First-principles data

Within r2SCAN+rVV10, chromium replacing antimony (3-fold site) in stibnite diantimony trisulfide (space group #62) (substitution level 1/16) is found to have a cell length a of 11.64 Å, a b-axis length of 3.823 Å, a lattice constant c of 10.89 Å, an average of the 3 shortest interatomic distances from the doping site of 2.409 Å and an atomic volume change ΔΩ/Ω_0 of -1.839 %.
Within DFT (r2SCAN), BiZnBaSb (space group #12) is found to have a cell length a of 6.469 Å, a b-axis length of 6.469 Å and a lattice constant c of 12.45 Å.
Within hybrid DFT (HSE06), LiScTi2O6 (space group R3) is found to have a cell length a of 5.127 Å and a lattice constant c of 13.66 Å.
Yttrium replacing indium in indium monophosphide (substitution level 1/16) was studied in DFT (r2SCAN), where its cell length a equals 5.934 Å, its average of the 4 shortest interatomic distances from the doping site equals 2.692 Å and its atomic volume change ΔΩ/Ω_0 equals 1.378 %.
Zn3Cu4Mg (space group #123) was studied in DFT (r2SCAN), where its cell length a equals 4.101 Å and its lattice constant c equals 6.188 Å.
Palladium replacing magnesium in VMgO3 (space group #63) (substitution level 1/6) was studied in DFT (r2SCAN), where its cell length a equals 5.304 Å, its b-axis length equals 10.29 Å, its lattice constant c equals 5.172 Å, its average of the 5 shortest interatomic distances from the doping site equals 2.344 Å and its atomic volume change ΔΩ/Ω_0 equals 1.777 %.
Within DFT (r2SCAN), Zn4SSeTe2 (space group I-4) is found to have a cell length a of 5.824 Å and a lattice constant c of 11.61 Å.
Within r2SCAN+rVV10, antimony replacing tin (3-fold site) in tritin tetraoxide (space group #14) (substitution level 1/12) is found to have a cell length a of 8.078 Å, a b-axis length of 4.795 Å, a lattice constant c of 5.747 Å, an average of the 3 shortest interatomic distances from the doping site of 2.023 Å and an atomic volume change ΔΩ/Ω_0 of -2.328 %.
Within DFT (PBEsol), cadmium replacing silver in Sn5Ag (space group #69) (substitution level 1/4) is found to have a cell length a of 9.618 Å, a b-axis length of 9.656 Å, a lattice constant c of 13.44 Å, an average of the 8 shortest interatomic distances from the doping site of 3.053 Å and an atomic volume change ΔΩ/Ω_0 of 0.916 %.
Within DFT (r2SCAN), B5PAs2Sb2 (space group Imm2) is found to have a cell length a of 3.474 Å, a b-axis length of 3.476 Å and a lattice constant c of 24.73 Å.
NpOI (space group #129) was studied in rev-vdW-DF2, where its cell length a equals 3.980 Å, its lattice constant c equals 9.047 Å, its mass density equals 8.807 g/cc, its avg. NN distance r_NN equals 2.654 Å and its average nearest-neighbor distance around I (CN = 17) equals 3.794 Å. As measured, it has a = 4.051, c = 9.193 Å (diffraction).
Within hybrid DFT (HSE06), Ta substituting for Al in AlSb (space group F-43m) (1 in 27) is found to have a cell length a of 6.181 Å, an average of the 4 shortest interatomic distances from the doping site of 2.740 Å and an atomic volume change ΔΩ/Ω_0 of 0.529 %.
Within r2SCAN+D3(BJ), ZrHf3S5Te3 (space group #156) is found to have a cell length a of 3.751 Å and a lattice constant c of 25.05 Å.
LuAg5 (space group C2/m) was studied in DFT (r2SCAN), where its cell length a equals 9.467 Å, its b-axis length equals 4.112 Å, its lattice constant c equals 6.040 Å, its mass density equals 10.61 g/cc, its avg. NN distance r_NN equals 2.931 Å and its cell angle beta (conventional cell) equals 108.0 deg.
Within DFT (r2SCAN), AgAu5Pd2 (space group #55) is found to have a cell length a of 5.710 Å, a b-axis length of 11.50 Å and a lattice constant c of 4.087 Å.
Within DFT (r2SCAN), mercury replacing gallium in GaNiFeMn (space group #216) (substitution level 1/8) is found to have a cell length a of 5.762 Å, an average of the 8 shortest interatomic distances from the doping site of 2.592 Å and an atomic volume change ΔΩ/Ω_0 of 2.340 %.